Calculations on the AuPd$_5$Mg$_4$(110) surface (P4/mmm) (d$_{slab}$ = 9.1 Å) with r2SCAN meta-GGA yield a work function Φ of 4.20 eV.
Calculations on the MnZrGe(001) surface (I4/mmm) (d$_{slab}$ = 13.5 Å) with DFT-LDA yield a magnetization M of 0.78 Bohr magnetons per atom.
With DFT-LDA, we obtain for 2H-gallium phosphide a calculated largest spacing between adjacent energy levels near the Fermi level of 1.222 eV and a calculated HOMO-LUMO energy gap ΔE$_{HL}$ of 1.222 eV. Measurements on GaP (wurtzite, P63mc) find a band gap of 2.13 eV (nanostructure, 4 K).
Calculations on a neutral Ge-on-P antisite in Ge3P4 (P-43m) (28-atom cell, Ge-rich) with DFT-LDA (remark: doubtful: it includes the strain energy of another functional's geometry) yield a formation energy E$_f$ of 0.64 eV.
With BEEF-vdW, we obtain for the Na$_{Fe}$ defect in Heusler GaCo$_2$Fe (sublattice concentration 1/8) a net magnetic moment of the simulation cell (spin only) of 33.45 μ_B and a max. atomic spin moment m$_s$ of 2.731 μ_B.
Calculations on the Si$_{Pd}$ defect in Pd$_2$Ta (Immm) (sublattice concentration 1/18) with r²SCAN+D3(BJ)-ATM yield an energy of substitution of 0.21 eV.
Calculations on the F$_{O}$ defect (site 3 of 4) in Y$_5$Ge$_2$O$_{12}$ (C2/m) (sublattice concentration 1/24) with DFT-LDA (remark: doubtful: it includes the strain energy of another functional's geometry) yield an energy of substitution of -3.16 eV.
With DFT (PBEsol), we obtain for the In$_{Ta}$ defect in D022 tantalum trialuminide (I4/mmm) (sublattice concentration 1/9) an energy of substitution of 3.11 eV.
With DFT (PBEsol), we obtain for the SnGa$_2$CdO$_6$(001) surface (C2/c) (d$_{slab}$ = 8.3 Å) an electron affinity of 5.45 eV.
Calculations on the Ir$_2$TaZr(110) surface (P4/mmm) (d$_{slab}$ = 6.3 Å) with r2SCAN meta-GGA yield a calculated bandgap energy of 0.00 eV.
With r2SCAN meta-GGA, we obtain for the Co$_{Rh}$ defect in Rh$_2$IrHf (P4/mmm) (sublattice concentration 1/16) a density of states N(E) averaged over approximately E$_F$ ± 0.4 eV of 0.789 states/eV per atom and a spin polarisation near the Fermi level of -1.89 %.
Calculations on the AuLaS$_2$(010) surface (C2/m) (d$_{slab}$ = 11.5 Å) with HSE06 hybrid DFT yield a calculated lowest direct band-gap energy E$_{dir}$ of 2.583 eV.
With mTASK, we obtain for the Na$_{Ni}$ defect in L12 FeNi$_3$ (sublattice concentration 1/24) a density of states N(E) averaged over approximately E$_F$ ± 0.4 eV of 0.468 states/eV per atom, a spin polarisation near the Fermi level of -50.88 %, a net magnetic moment of the simulation cell (spin only) of 42.21 μ_B and a max. atomic spin moment m$_s$ of 3.353 μ_B.
Calculations on the IrWO$_4$(010) surface (Cmmm) (d$_{slab}$ = 13.4 Å) with rev-vdW-DF2 (remark: doubtful: it includes the strain energy of another functional's geometry) yield a γ$_{surf}$ of 1.13 J/m^2.
Calculations on a 2D slab of VSe$_5$ (Cmcm) (1 layer thick) with r²SCAN+D3(BJ) yield a magnetization M of 0.17 Bohr magnetons per atom.
With r2SCAN meta-GGA, we obtain for the V$_{O}^{0}$ defect (site 3 of 3) in Gd$_2$Si$_2$O$_7$ (gadolinium pyrosilicate) (C2/m) (33-atom cell, μ$_i$ = μ$_i$(pure element)) (remark: doubtful: it includes the strain energy of another functional's geometry) a formation energy E$_f$ of 6.43 eV.